Simulation summary

When an atomically thin sheet of SnHf₂S₃Se₃ (-1.5% biaxial strain in its plane) is calculated with r2SCAN meta-GGA, the electron band mass is 0.37 m_0.
We ran DFT (PBEsol) on NbScC₂ (space group R3̄m) (-1% biaxial strain in the (11-20) plane) and found that its cell volume per atom is 11.3 Å^3/atom.
When rhombohedral perovskite caesium germanium bromide is calculated with DFT (PBE), the crystallographic density D_x is 3.906 g/cm3, the nearest-neighbor distance averaged over all atoms is 2.865 Å, the lattice parameter a is 8.015 Å, the c is 10.21 Å and the average first-shell bond length around the Br site is 2.579 Å. In the lab, CsGeBr3 (R3m) shows a = 7.905, c = 9.976 Å (powder X-ray diffraction).
When Ga₂Ta₃ (space group P4/mbm) (-2% biaxial strain in the (110) plane) is calculated with DFT (PBE), the calculated band gap is 0.00 eV.
When HgCdSeTe (space group R3m) (+2% biaxial strain in the (0001) plane) is calculated with PET-MAD-S 1.6 (machine-learned potential), the cell volume per atom is 33.0 Å^3/atom.
We ran DFT (PBEsol) on cubic lead zirconium oxide (started as Pm-3m) and found that its crystallographic density D_x is 8.104 g/cm3, its nearest-neighbor distance averaged over all atoms is 2.242 Å, its lattice parameter a is 4.140 Å and its minimum pair distance r_min around Pb sites is 2.928 Å. Experiment gives PbZrO3 (Pm-3m) a density of 7.9826 g/cm³ (cubic perovskite, 520 K, X-ray density from lattice constant) and a = 4.161 Å (cubic perovskite, 520 K).
We ran MS2 on Tl2CdSnTe4 (space group I-42m) (+1.5% uniaxial strain along [110], other dimensions held) and found that its calculated direct band gap is 0.758 eV.
We ran DFT-LDA on MoGeSi (space group I4mm) (+2.4% biaxial strain in the (110) plane, other dimensions held) and found that its density of states within about 0.2 eV of the Fermi energy is 0.180 states/eV per atom and its average v_F is 4.028 10⁵ m/s.
We ran DFT (PBE) on TaAlCa₂O₆ (space group P4/mmm) and found that its cell volume per atom is 11.9 Å^3/atom.
When ordered Sc₀.₅In₀.₅N (space group P4/mmm) (+2.4% uniaxial strain along [110]) is calculated with PET-OMat-S (machine-learned potential), the cell volume per atom is 12.5 Å^3/atom.
When ordered Cd₀.₅Zn₀.₅Te (space group R3m) (-2.25% biaxial strain in the (0001) plane) is calculated with AM05, the calculated direct band gap is 0.734 eV.
When Sc2BiAlO6 (space group R3) is calculated with DFT (PBE), the calculated direct band gap is 2.787 eV.
When chromous fluoride (CrF₂) (space group P2₁/c) (+2.4% biaxial strain in the (100) plane, other dimensions held) is calculated with r2SCAN+rVV10, the lowest zone-centre optic mode frequency (negative when imaginary) is 65.08 1/cm.
We ran r2SCAN meta-GGA on ZrTi₅CrN₇ (space group I4mm) and found that its density of states within about 0.4 eV of the Fermi energy is 0.395 states/eV per atom, its spin polarization P close to the Fermi level is 1.31 % and its largest atomic spin magnetic moment is 2.261 Bohr magnetons.
We ran DFT (PBE) on CdZn2S3 (space group P3m1) (-2.4% biaxial strain in the (0001) plane) and found that its perpendicular strain ε_⊥ along the (0001) normal is 1.601 %.
When RbCSeF₃ (space group P2₁/c) is calculated with r2SCAN meta-GGA, the shear modulus (VRH average) is 3.73 GPa, the modulus of elasticity (Hill average) is 10.06 GPa, the Poisson's ratio (Voigt–Reuss–Hill average) is 0.349, the polycrystalline longitudinal sound velocity is 2.320 km/s and the v_t (polycrystal) is 1.119 km/s.
When an atomically thin sheet of BiAgCl₄ (+1% uniaxial strain along a shortest lattice vector) is calculated with DFT (PBE), the VBM depth below vacuum is 6.58 eV.
When CrNiSe2 (space group P-3m1) (at 5 GPa) is calculated with HSE06 hybrid DFT, the calculated band gap is 0.00 eV.
We ran DFT (PBEsol) on Ni₂FeMn (space group Pmmm) (+0.8% biaxial strain in the (001) plane) (remark: not the ground state) and found that its lattice parameter a is 2.461 Å, its b-axis length is 3.578 Å, its c is 4.882 Å, its crystallographic density D_x is 8.811 g/cm3, its nearest-neighbor distance averaged over all atoms is 2.440 Å and its shortest Fe nearest-neighbour distance is 2.441 Å.
When IrRuNa₄O₆ (space group C2) (+1.5% uniaxial strain along [100], other dimensions held) is calculated with HSE06@PBE, the magnetic moment per atom is 0.25 μB/atom.
We ran optB88-vdW on PbBrI (space group R3m) (-1.2% biaxial strain in the (0001) plane) and found that its strain-induced change in total energy is 0.966 meV per atom and its average in-plane stress (tensile positive) is -0.325 GPa.
When perovskite yttrium orthochromite (-2% biaxial strain in the (100) plane) is calculated with r2SCAN meta-GGA (remark: not the ground state), the maximum first-shell Y–neighbour separation r_max is 2.585 Å and the perpendicular strain ε_⊥ along the (100) normal is 1.779 %.
When NiTi₃Si₈ (space group Pm3̄m) (on the lattice of Co3NiSi8) is calculated with DFT (PBEsol), the density of states within about 0.4 eV of the Fermi energy is 0.573 states/eV per atom.
When Al₂GaScSe₆ (space group R3) is calculated with DFT (PBEsol), the E_form is -0.89 eV atom⁻¹.